{"formula": "PbSi5C6", "sg": "#157", "xc": "r²SCAN", "V/N [Å³/atom]": 11.4}
{"formula": "Ti4TaCN4", "sg": "#156", "xc": "SevenNet-0 (machine-learned potential)", "V/N [Å³/atom]": 10.3}
{"formula": "TaVSn2", "sg": "I4mm", "xc": "HISS", "V/N [Å³/atom]": 20.4}
{"formula": "B2 AlTi", "sg": "#221", "xc": "EAM (force field)", "V/N [Å³/atom]": 17.9}
{"formula": "Al3PSb2", "sg": "#44", "case": "under biaxial strain of +1.5% in the (001) plane", "xc": "r²SCAN", "V/N [Å³/atom]": 26.6}
{"formula": "GePTe3", "sg": "#148", "case": "under biaxial strain of -3% in the (0001) plane", "xc": "r2SCAN+D3(BJ)", "remark": "doubtful: it relaxed to a cell whose proportions differ from the given one's by over 8%", "V/N [Å³/atom]": 31.5}
{"formula": "CdNaCsO2", "sg": "#12", "xc": "HSE", "V/N [Å³/atom]": 19.1}
{"formula": "PtNiCu2", "sg": "#123", "xc": "HSE", "V/N [Å³/atom]": 12.4}
{"formula": "WCaS4", "sg": "#88", "xc": "GGA-PBEsol", "V/N [Å³/atom]": 23.3}
{"formula": "In2Al2NAsSb2", "sg": "#42", "xc": "GGA-PBEsol", "V/N [Å³/atom]": 24.2}
{"formula": "L21 GaNi2Ta", "xc": "HSE12s", "V/N [Å³/atom]": 12.9, "measured": "volume 13.05 Å³/atom (diffraction)"}
{"formula": "Cu2MgSiS3Te", "sg": "Cm", "xc": "GGA-PBEsol", "V/N [Å³/atom]": 20.1}
{"formula": "Au5Ta", "sg": "#12", "case": "under biaxial strain of +1.5% in the (001) plane", "xc": "DFT-LDA", "V/N [Å³/atom]": 17.0}
{"formula": "In4PNSb2", "sg": "#160", "xc": "HSE", "V/N [Å³/atom]": 27.3}
{"formula": "MgPt6Si", "sg": "P4/mmm", "xc": "HSE", "V/N [Å³/atom]": 14.7}
{"formula": "Si5C", "sg": "#156", "xc": "r2SCAN+rVV10", "V/N [Å³/atom]": 16.7}
{"formula": "Zn2Mg3Te5", "sg": "#119", "xc": "r²SCAN", "V/N [Å³/atom]": 31.7}
{"formula": "YHBr2", "sg": "#194", "case": "under biaxial strain of +2.4% in the (0001) plane", "xc": "HSE06+D3", "V/N [Å³/atom]": 23.4}
{"formula": "RuNiPd8V2", "sg": "#12", "case": "+0.8% [010] uniaxial strain", "xc": "r²SCAN", "V/N [Å³/atom]": 14.0}
{"formula": "B4PAs2Sb", "sg": "#160", "xc": "GFN1-xTB (tight binding)", "V/N [Å³/atom]": 13.6}
{"formula": "Y5SbP4", "sg": "#71", "xc": "r²SCAN", "V/N [Å³/atom]": 24.3}
{"formula": "Bi3SbSe2Te4", "sg": "#160", "xc": "r2SCAN+D3(BJ)", "V/N [Å³/atom]": 32.2}
{"formula": "Ga4Co6VMn", "sg": "#12", "xc": "r²SCAN", "remark": "doubtful", "V/N [Å³/atom]": 11.7}
{"formula": "Ga2CuRh3", "sg": "#164", "xc": "r²SCAN", "V/N [Å³/atom]": 13.2}